First-principles data

Experimentally, unstrained FeSi2 (Cmce) has a volume of 12.54 Å³/atom (diffraction). orthorhombic iron disilicide (biaxially strained by -1% in the (010) plane) was studied in r²SCAN, where its mean atomic volume equals 12 Å3/atom.

Within GFN1-xTB (tight binding), AlGa$_{4}$NP$_{4}$ in R3m is found to have a mean atomic volume of 20 Å3/atom.